First-principles data

## SnGeO₄ (space group P-42₁m), (100) slab, 4.6-Å-thick slab
PBE0@PBE results
electron affinity: 5.19 eV

## KO₃Cl, slab model of the (010) surface, ~8 Å thick
PBEsol results
a-axis length: 4.632 angstrom
lattice constant b: 7.023 angstrom
mean nearest-neighbour distance: 1.737 angstrom
vertical height h between the lowest and highest atoms: 7.789 angstrom

## titanium monosilicide (space group Cmmm), (100) slab, 7.3-Å-thick slab
r2SCAN results
remark: doubtful: it includes the strain energy of another functional's geometry
surface formation energy: 1.67 J m⁻²

## GeSb₂SeTe₃ (space group R3m)
rev-vdW-DF2 results
a-axis length: 4.220 angstrom
c-axis length: 40.72 angstrom

## Al₆PN₂As₃ (space group P31m), neutral aluminum-on-arsenic antisite, 36-site supercell, all Δμ = 0 relative to the elemental phases
RPBE results
remark: doubtful: it includes the strain energy of another functional's geometry
formation energy E_f: 2.48 eV

## hcp ruthenium metal, (0001) slab, 6.4-Å-thick slab
PBEsol results
work function: 5.25 eV
measured: work function = 5.51 eV ((0001) face)

## Al₆ThLu (space group P-6m2), (11-20) slab, 6.3-Å-thick slab
PBEsol results
work function: 3.87 eV

## CoNaOTe (space group R3m), (11-20) slab, 4.9-Å-thick slab
PBEsol results
remark: doubtful: the gap is so narrow that the bands may be crossed or inverted
calculated E_gap: 0.05 eV

## B₄N₃P (space group Cm), (010) slab, 4.1-Å-thick slab
LDA results
ionization potential: 6.39 eV

## Al₅PAs₃Sb (space group P1), neutral vacant aluminum site (next to 1 As, 2 P and 1 Sb), 30-atom host supercell
r2SCAN results
calculated largest energy gap near the Fermi level: 0.945 eV
calculated gap between the highest occupied and lowest unoccupied levels: 0.000 eV

## AgAl (space group P4/mmm)
EAM (force field) results
bulk modulus: 105 GPa

## AlInN₂ (space group Pmc2₁), (010) slab, 17.3-Å-thick slab
r2SCAN results
ionization potential: 5.32 eV

## sodium hydride (space group Fm-3m)
HSE06@PBE results
calculated E_gap: 4.87 eV

## SnSTe (space group P3m1), two-dimensional (2D) nanosheet, 5L
PBEsol+D3 results
remark: doubtful
work function: 5.66 eV

## D022 zirconium trialuminide
WC results
N(E) within ~0.4 eV of E_F: 0.362 states/eV per atom

## M'-type yttrium tantalate, (010) slab, 16.3-Å-thick slab
PBEsol results
calculated lowest direct bandgap: 4.219 eV
measured: bulk YTaO4 (C2/c): band gap = 5.0 eV (transmittance)

## Al₂NiPt (space group I4/mmm), palladium on the platinum site, 1 in every 8 substituted
PBEsol results
substitution energy E_sub: 0.31 eV

## NiPdSi₂ (space group P4mm)
PBE results
N(E) within ~0.2 eV of E_F: 0.286 states/eV per atom
⟨v_F⟩: 6.403 10⁵ m/s

## theta-aluminum oxide (space group C2/m), (100) slab, 5.8-Å-thick slab
HSE06@PBE results
calculated E_gap: 5.98 eV
measured: bulk Al2O3 (θ, C2/m): band gap = 7.4 eV

## TaTiSi₂ (space group R-3m), (11-20) slab, 3.6-Å-thick slab
r2SCAN results
work function: 4.50 eV

## Nb₂BP (space group P6₃/mmc)
PBE results
average volume per atom: 14.1 Å^3/atom

## CuAl2-type CrSb2 (space group I4/mcm)
PBE results
N(E) within ~0.2 eV of E_F: 0.541 states/eV per atom
spin polarization near the Fermi level: 34.80 %
highest spin moment of any atom: 2.084 Bohr magnetons
measured: CrSb2 (marcasite, Pnnm): ordered moment = 1.94 μB (for Cr, neutron diffraction)

## silver(I) iodide (space group I-4m2), +3% biaxial strain in the (001) plane
revPBE results
calculated largest energy gap near the Fermi level: 1.675 eV
calculated gap between the highest occupied and lowest unoccupied levels: 1.675 eV
measured: unstrained AgI (cubic): band gap = 2.8 eV

## iron (space group Fm-3m), (001) slab, 8.5-Å-thick slab
PBE results
remark: doubtful: it includes the strain energy of another functional's geometry
surface formation energy: 3.42 J m⁻²
measured: Fe (Im-3m): mean surface energy = 2.1 J/m² (generally measured just below the melting point)